Simulation summary

Q: What does PBE0@PBE give for AlB4N3P2 (#8)?
A: The calculated energy gap is 2.08 eV.

Task: estimate the DFT-PBE result for TiGeSi2N4O2 (#1).
Answer: volume 13.8 Å^3/atom

Task: estimate the BLYP+U result for infinite-layer CaCoO2 (#123).
Answer: DOS at EF 0.293 states/eV per atom, average electron speed at the Fermi level 4.077 10⁵ m/s, spin polarization around the Fermi energy -64.21 % and largest local spin magnetic moment μ_spin 2.385 μB

Q: What does SevenNet-0 (machine-learned potential) give for HgS (#152)?
A: The volume is 22.7 Å^3/atom.
Experimentally, it has a volume of 23.55 Å³/atom (diffraction).

Q: What does DFT-PBE give for LuTaO4 (#115) (at 20 GPa)?
A: The calculated energy gap is 1.96 eV.

Task: estimate the HSE06+D3(BJ) result for SnC (#186) (started as P63mc (form 2)).
Answer: calculated energy gap 1.48 eV

Q: What does PBE+D3(BJ) give for In3Cu5O4 (#8) (remark: doubtful: it includes the strain energy of another functional's geometry)?
A: The formation energy from the elements is -0.36 eV atom⁻¹.

Q: What does DFT (r2SCAN) give for SrMn2Al2O7 (#15)?
A: The magnetic moment per atom is 0.67 μB per atom.

Q: What does DFT-PBEsol give for ReMoO6 (P21/m) (on the lattice of WMoO6)?
A: The electronic density of states near the Fermi level (within about 0.4 eV) is 0.220 states/eV per atom.

Task: estimate the PET-OMAD-S (machine-learned potential) result for TlLi3H8N4 (I-4).
Answer: volume 10.4 Å^3/atom

Task: estimate the DFT (LDA) result for CePtSi2 (Cmcm).
Answer: magnetic moment per atom 0.05 μB per atom

Task: estimate the DFT (LDA) result for Sr2NbSnO6 (#123).
Answer: D_calc 6.185 g cm⁻³, average nearest-neighbour interatomic distance 2.171 Å, length of lattice vector a 5.688 Å, unit cell dimension c 4.006 Å and mean Nb-site bond distance (CN = 6) 2.004 Å

Task: estimate the GLLB-SC result for Cu3NbSe2S2 (#35) (-0.5% biaxial strain in the (001) plane).
Answer: hole conductivity effective mass (directional harmonic mean) 0.655 m_0

Q: What does GFN1-xTB (tight binding) give for ordered Si0.5Ge2.5C (#156)?
A: The electronic density of states near the Fermi level (within about 0.2 eV) is 0.544 states/eV per atom.

Q: What does PBE+U give for PbVOF4 (#43)?
A: The formation energy from the elements is -2.79 eV atom⁻¹.

Q: What does HSE06@PBE give for Sn2Ge2SSe2Te (Pm)?
A: The calculated smallest direct gap is 0.756 eV.